Simulation summary

Formula	Space group	Case	experiment	Theory	Result
B2 AuY	Pm-3m	-	volume 22.54 Å³/atom (diffraction)	GGA-PBE	V/N 23 Å3/atom
trigonal Pb<sub>3</sub>S<sub>2</sub>Se	P-3m1, #164	-0.8% biaxial strain parallel to (0001)	-	PET-MAD-S 1.6 (machine-learned potential)	energy difference ΔE with respect to the unstrained lattice 0.751 meV atom⁻¹; mean in-plane stress σ<sub>∥</sub> (positive = tensile) -0.543 GPa